First-principles data

- SrPt₃P (I4mm, no. 107): rev-vdW-DF2 mean atomic volume 18.4 Å³ per atom
- MgLa2HfO6 (R3): r2SCAN (remark: doubtful) mean atomic volume 13.1 Å³ per atom
- Pt₃Pd₅ (R3̄m, no. 166): LAK mean atomic volume 16.1 Å³ per atom
- Ba₂ScHfO₆ (Fm3̄m, no. 225): PBEsol mean atomic volume 14.3 Å³ per atom
- HfPd₂Mg (P6₃/mmc, no. 194): GAM mean atomic volume 18.4 Å³ per atom
- CsRb4Cl5 (Immm): PET-OMAD-S (machine-learned potential) mean atomic volume 36.2 Å³ per atom
- La₄Se₃O₄ (Amm2, no. 38), -0.8% biaxial strain parallel to (010): PET-MAD-S 1.6 (machine-learned potential) mean atomic volume 20.7 Å³ per atom [experimental value: unstrained La4Se3O4 (Amm2): volume 21.19 Å³/atom (diffraction)]
- RbTaSe₂ (P6̄m2, no. 187): WC mean atomic volume 23.1 Å³ per atom
- Ti₂Ge (P4/nmm, no. 129): LDA mean atomic volume 15.3 Å³ per atom
- Zr₄Mo₄Al₃Ga (Amm2, no. 38), +1.2% biaxial strain parallel to (001): PET-OMat-S (machine-learned potential) mean atomic volume 18.6 Å³ per atom
- Bi₂SSeTe (P2₁/m, no. 11): PET-OMat-S+D3(BJ) (machine-learned potential) mean atomic volume 29.5 Å³ per atom
- ScRh₂Pt (P4/mmm, no. 123): r2SCAN+rVV10 mean atomic volume 14.9 Å³ per atom
- CdZn2Se3 (P3m1): Stillinger-Weber (force field) mean atomic volume 24.3 Å³ per atom
- Li₂RaGeSe₄ (I4̄2m, no. 121), -1.6% biaxial strain parallel to (001): PBEsol mean atomic volume 25.6 Å³ per atom
- InGa₃N₃As (Cm, no. 8): PET-OMAD-S (machine-learned potential) mean atomic volume 14.6 Å³ per atom
- In4PAsSb2 (P-4m2): PBEsol mean atomic volume 30.6 Å³ per atom